- Pb2CdSSe2 (Imm2): mBEEF average volume per atom 26.5 Å3/atom
- wurtzite gallium monophosphide (P63mc), +1% biaxial strain in the (11-20) plane: DFT (PBEsol) calculated band gap Eg 1.26 eV; vs observed: GaP (wurtzite, P63mc): band gap = 2.13 eV (nanostructure, 4 K)
- PbSbO2I (I4mm): mTASK calculated smallest direct gap 2.683 eV; vs observed: PbSbO2I (alloy, I4/mmm): band gap = 2.48 eV (UV/Vis diffuse reflectance)
- Sc3Co (P63/mmc), on the lattice of Sc3Sn: HSE06 hybrid DFT (remark: doubtful: the cells may be in different spin or electronic states, so their differences needn't come from the stated change) min. optical phonon freq. at Γ (imag. as negative) -365.0 cm⁻¹
- AlB2-type niobium diboride (P6/mmm): TM heat of formation -0.83 eV atom⁻¹; vs observed: formation enthalpy = -255.9 kJ/mol (298 K, fluorine bomb calorimetry)
- NiPd2In3 (P-3m1), on the lattice of Pd2PtIn3: r2SCAN meta-GGA electronic DOS in a window of about ±0.2 eV centered on the Fermi energy 0.397 states/eV per atom
- YTiInAl (P4mm): WC (remark: not the ground state) magnetization M 0.21 μB/atom
- ordered CdCl1.5Br0.5 (Pmm2): MGGAC directionally averaged hole effective mass (harmonic mean) 0.955 mₑ
- W2IrRh (Cmmm): DFT-LDA (remark: doubtful) ⟨vF⟩ 6.659 10⁵ m/s
- L12 FeCu3: HSE06 hybrid DFT (remark: not the ground state) calculated band gap Eg 0.00 eV
- Ta4InGeN2 (P-6m2): MS-B86bl (remark: doubtful: it includes the strain energy of another functional's geometry) heat of formation -0.40 eV atom⁻¹
- LuCo2BGe (I4mm), on the lattice of LaCo2BGe: r2SCAN-L electronic DOS in a window of about ±0.2 eV centered on the Fermi energy 0.547 states/eV per atom
- zinc-blende calcium monoselenide: r2SCAN meta-GGA average volume per atom 35.3 Å3/atom
- BaScGa (P4/nmm): HSE06 hybrid DFT average volume per atom 31.3 Å3/atom
- CsKOsO4 (I-4): HSE06 hybrid DFT average volume per atom 26.5 Å3/atom
- hcp cobalt metal (P63/mmc), +4.5% shear strain between [1-100] and [0001]: HSE06 hybrid DFT (remark: doubtful: it relaxed to a cell whose proportions differ from the given one's by over 8%) min. optical phonon freq. at Γ (imag. as negative) -162.3 cm⁻¹
- La2Ag2SiAl (P3m1): HSE06 hybrid DFT (remark: doubtful: it includes the strain energy of another functional's geometry) heat of formation -0.48 eV atom⁻¹
- MoAl3 (P63/mmc): HSE06 hybrid DFT electronic DOS in a window of about ±0.2 eV centered on the Fermi energy 0.549 states/eV per atom
- Pt2S3Te (P3m1), +3% biaxial strain in the (0001) plane: r2SCAN+D3(BJ) a-axis lattice constant 3.779 Å, unit-cell edge length c 9.620 Å, crystallographic density Dx 8.568 g/cc, mean NN distance 2.486 Å, minimum first-shell distance around Te 2.606 Å, first-shell Te bond distance (max.) 2.606 Å
- LaZrPb (P4/nmm): r2SCAN meta-GGA electronic DOS in a window of about ±0.4 eV centered on the Fermi energy 1.090 states/eV per atom, highest phonon frequency at q = 0 for the cell used in the calculation 182.7 cm⁻¹
- V5RhSi2 (P-4m2), on the lattice of V5RhGa2: r2SCAN+SOC electronic DOS in a window of about ±0.2 eV centered on the Fermi energy 0.701 states/eV per atom
- tellurium (Te) (R-3): HSE06 hybrid DFT min. optical phonon freq. at Γ (imag. as negative) 55.91 cm⁻¹
- orthorhombic ZnGeN2 (Pna21), -1% uniaxial strain along [100]: r2SCAN meta-GGA min. optical phonon freq. at Γ (imag. as negative) 131.2 cm⁻¹, mean clamped-ion dielectric constant 5.501, directionally averaged long-wavelength refractive index 2.345; vs observed: ZnGeN2 (Pna21): refractive index = 2.46 (film, at 632.8 nm, along c, ellipsometry)
- GeAs2Te4 (R-3m), +1.2% biaxial strain in the (0001) plane: rVV10 (remark: doubtful: the gap is so narrow that the bands may be crossed or inverted) calculated band gap Eg 0.13 eV
- InSnF5 (Immm), +1.5% biaxial strain in the (001) plane, other dimensions held: r2SCAN+SOC strain energy Es 2.796 meV atom⁻¹, average in-plane stress (tensile positive) 1.386 GPa
- tetragonal potassium azide (I4/mcm): DFT (PBEsol) static dielectric constant κ 5.8; vs observed: static permittivity = 6.9
- VMoSi3Ge (Cm), +4.5% biaxial strain in the (100) plane: DFT (PBEsol) electronic DOS in a window of about ±0.2 eV centered on the Fermi energy 0.383 states/eV per atom, strain energy Es 63.35 meV atom⁻¹, average in-plane stress (tensile positive) 15.58 GPa
- calcium metatantalate (CaTa2O6) (P-31m): HSE06 hybrid DFT calculated band gap Eg 5.34 eV; vs observed: CaTa2O6 (phase not stated): band gap = 4.0 eV
- Mg3AgAl3Ge2 (P-62m): r2SCAN meta-GGA crystallographic density Dx 4.144 g/cc, mean NN distance 2.659 Å, a-axis lattice constant 6.743 Å, unit-cell edge length c 4.143 Å, mean distance between the silver site and the 9 closest atoms 2.699 Å
- Pd3Si2 (R-3m), +2.4% biaxial strain in the (0001) plane, other dimensions held: HSE06 hybrid DFT calculated band gap Eg 0.00 eV
- Cs2P2SO5 (Imm2), +2% biaxial strain in the (001) plane: DFT-LDA strain energy Es 2.282 meV atom⁻¹, average in-plane stress (tensile positive) 0.843 GPa
- CsRbK2Cl4 (P2/m): TPSS calculated smallest direct gap 5.490 eV